Within DFT (PBEsol), Sr2AuAl7 (P-4m2) is found to have a density of states within about 0.2 eV of the Fermi level of 0.238 states/eV per atom.

TiAlO3 (R-3) (+1% biaxial strain in the (0001) plane) was studied in PBEsol+SOC, where its density of states within about 0.2 eV of the Fermi level equals 0.403 states/eV per atom, its largest spin moment on one atom equals 0.832 μB and its largest orbital moment on one atom, in size equals 0.016 μB.

Within DFT (PBEsol), LiO (P42/mmc) is found to have a density of states within about 0.2 eV of the Fermi level of 0.425 states/eV per atom, a Drude plasma energy (mean over directions) of 5.966 eV, a Drude plasma energy (along c) of 10.11 eV, a resistivity times mean free path, ρλ (mean over directions) of 12.09 10⁻¹⁶ Ω m², a resistivity times mean free path, ρλ (in the basal plane) of 43.28 10⁻¹⁶ Ω m² and a resistivity times mean free path, ρλ (along c) of 4.951 10⁻¹⁶ Ω m².

Within WC, Mg2RuGa3 (R-3m) is found to have a density of states within about 0.2 eV of the Fermi level of 0.383 states/eV per atom.

PtPdNi₂Si₂ (P4mm) (+1.6% uniaxial strain along [001]) was studied in DFT (PBEsol), where its density of states within about 0.2 eV of the Fermi level equals 0.173 states/eV per atom, its Drude plasma energy (mean over directions) equals 3.546 eV, its Drude plasma energy (in the basal plane) equals 3.719 eV, its Drude plasma energy (along c) equals 3.172 eV, its resistivity times mean free path, ρλ (mean over directions) equals 26.61 10⁻¹⁶ Ω m² and its resistivity times mean free path, ρλ (in the basal plane) equals 24.20 10⁻¹⁶ Ω m².

Ba₃LaO₄ (C2/m) (-3% biaxial strain in the (001) plane) was studied in WC, where its density of states within about 0.2 eV of the Fermi level equals 0.204 states/eV per atom, its energy relative to the unstrained cell equals 20.20 meV/atom and its mean in-plane stress, positive in tension equals -5.805 GPa.

Within DFT (PBEsol), ordered Hf₀.₅Zr₀.₅Ge (P4/mmm) is found to have a density of states within about 0.2 eV of the Fermi level of 0.247 states/eV per atom, a mean Fermi velocity of 4.225 10⁵ m/s, a shear modulus (Hill average) of 50.98 GPa, a Young's modulus (Hill average) of 134.4 GPa, an elastic constant C11 of 190.2 GPa and an elastic constant C12 of 141.6 GPa.

Within SCAN+rVV10, TiIrRhIn (I4̄m2) is found to have a density of states within about 0.2 eV of the Fermi level of 0.268 states/eV per atom and a mean Fermi velocity of 6.919 10⁵ m/s.

Within DFT (LDA), Sc₂Ag₄Cu₂B (I4/mmm) is found to have a density of states within about 0.2 eV of the Fermi level of 0.756 states/eV per atom.

Within OFR2, FeAu₃ (I4/mmm) is found to have a density of states within about 0.2 eV of the Fermi level of 0.710 states/eV per atom, a mean Fermi velocity of 4.195 10⁵ m/s, a spin polarisation near the Fermi level of -60.55 % and a largest spin moment on one atom of 3.134 μB. In the lab, FeAu3 (alloy, Fm-3m) shows an ordered moment of 3 μB (for Fe, SQUID magnetometry).

VRuPt₂ (P4/mmm) was studied in r²SCAN+rVV10 (remark: doubtful), where its density of states within about 0.2 eV of the Fermi level equals 0.714 states/eV per atom, its mean Fermi velocity equals 4.674 10⁵ m/s, its spin polarisation near the Fermi level equals 30.93 % and its largest spin moment on one atom equals 1.155 μB.

Within DFT (r2SCAN), W2IrNi (Pmmm) is found to have a density of states within about 0.2 eV of the Fermi level of 0.647 states/eV per atom, a mean Fermi velocity of 3.890 10⁵ m/s, a Drude plasma energy (mean over directions) of 5.541 eV and a resistivity times mean free path, ρλ (mean over directions) of 9.579 10⁻¹⁶ Ω m².